| Formula | Space group | Theory | Result | observed |
|---|---|---|---|---|
| Al8As7P | Pmm2 | GFN1-xTB (tight binding) | shear modulus (Hill average) 28.74 GPa; Young's modulus (Hill average) 75.62 GPa; Poisson's ratio (Hill average) 0.316; Vickers hardness (empirical estimate) 4.340 GPa; longitudinal speed of sound in a polycrystal 5.366 km/s; transverse speed of sound in a polycrystal 2.785 km/s | - |
| ordered YSc$_{0.5}$Al$_{0.5}$N$_{2}$ | No. 160 | DFT (PBEsol) | shear modulus (Hill average) 113.6 GPa; Young's modulus (Hill average) 284.7 GPa; elastic constant C11 341.8 GPa; elastic constant C12 130.7 GPa; elastic constant C13 97.08 GPa | - |
| Sb$_{2}$Te$_{3}$ | No. 166 | PBE+D3(BJ) | shear modulus (Hill average) 25.80 GPa; Young's modulus (Hill average) 63.95 GPa; elastic constant C11 81.43 GPa; elastic constant C12 20.05 GPa; elastic constant C13 28.67 GPa; elastic constant C33 53.92 GPa | shear modulus = 18 GPa (polycrystal, 300 K, resonant ultrasound), Young's modulus = 45 GPa (polycrystal, 300 K, resonant ultrasound) |
| Pd | No. 227 | MEAM (force field) | shear modulus (Hill average) 84.66 GPa; Young's modulus (Hill average) 215.8 GPa; elastic constant C11 259.0 GPa; elastic constant C12 109.8 GPa; elastic constant C44 92.11 GPa; Poisson's ratio (Hill average) 0.275 | Pd (Fm-3m): Young's modulus = 115 GPa; Pd (fcc, Fm-3m): shear modulus = 48 GPa (293 K), Poisson's ratio = 0.394 |